Q: What does MACE-MPA-0 (machine-learned potential) give for tetragonal NbCoAl<sub>2</sub> [I-4m2]?
A: The bulk modulus is 145 GPa.

Q: What does HSE06@PBE give for MoO3-II [P21/m]?
A: The computed smallest direct gap is 4.280 eV.
Experimentally, MoO3 (orthorhombic alpha-MoO3, Pnma) has a smallest direct gap of 3.2 eV (nanostructure, diffuse reflectance spectroscopy).

Q: What does DFT-PBE give for Cr4Ir7Si6 [Im-3m]?
A: The net moment is 0.73 μB per atom.

Q: What does DFT-PBEsol give for cubic CoFe [Pm-3m]?
A: The net moment is 2.21 μB per atom.
In experiments on it, the saturation moment per atom is 2.42 μB (magnetization).

Q: What does SevenNet-0 (machine-learned potential) give for trigonal Cu<sub>2</sub>GaScO<sub>4</sub> [P-3m1]?
A: The lowest optical phonon at the zone centre (negative if imaginary) is 40.67 cm⁻¹.

Task: estimate the DFT-r2SCAN result for TaNbSi2 [R-3m].
Answer: density of states within about 0.2 eV of the Fermi level 0.566 states/eV per atom

Task: estimate the DFT-PBEsol result for orthorhombic NbRuCo [Imma] (-1% biaxial strain in the (100) plane).
Answer: longest distance from Co to its first shell of neighbours 2.428 Å and strain normal to the (100) plane 0.906 %

Task: estimate the DFT-PBE result for monoclinic YGa<sub>2</sub>InN<sub>4</sub> [P2/m] (remark: doubtful: it includes the strain energy of another functional's geometry).
Answer: energy of formation -0.28 eV per atom